Computed values

Within GW (G₀W₀@r2SCAN), K$_{4}$H$_{2}$ClBr (P2/m) is found to have a theoretical bandgap of 6.37 eV. Within DD-PBE0, As4SiS8 (F-43m) (at 2 GPa) is found to have a theoretical bandgap of 1.47 eV. In experiments on MoAs2 (C2/m), the band gap is 0 eV (a metal, no gap). MoAs$_{2}$ (molybdenum diarsenide) (C2/m) was studied in DFT-HSE06, where its theoretical bandgap equals 0.00 eV. Within PBE0, In2Al4P3As3 (P3m1) (-2% biaxial strain in the (0001) plane) is found to have a theoretical bandgap of 1.87 eV. ordered Hf$_{0.5}$Zr$_{0.5}$Ni$_{2}$ (F$\bar{4}$3m) was studied in DFT-HSE06, where its theoretical bandgap equals 0.00 eV. Within DFT-PBEsol, HfZr2C2 (R-3m) is found to have a theoretical bandgap of 0.00 eV. ordered Mg$_{0.5}$Zn$_{0.5}$Se (Pmn2$_{1}$) was studied in RS-DDH, where its theoretical bandgap equals 3.25 eV. Within evGW@r2SCAN, SrCaMgS3 (C2/c) (on the lattice of SrCaMgSe3) is found to have a theoretical bandgap of 4.42 eV. Within DFT-PBEsol, HgPb$_{3}$Se$_{2}$Te$_{2}$ (R3m) is found to have a theoretical bandgap of 0.18 eV. CaO$_{2}$ (calcium peroxide) (Cmcm) (+3% biaxial strain in the (001) plane, other dimensions held) was studied in HSEsol, where its theoretical bandgap equals 4.27 eV. When InP (F-43m) is measured, the band gap is 1.42 eV. InP (indium phosphide) was studied in QSGW, where its theoretical bandgap equals 1.55 eV. Measurements on unstrained RuTaSi (Ima2) find a band gap of 0 eV (a metal, no gap). Within r2SCAN+rVV10, RuTaSi (Cmcm) (on the lattice of TaCoSi) is found to have a theoretical bandgap of 0.00 eV.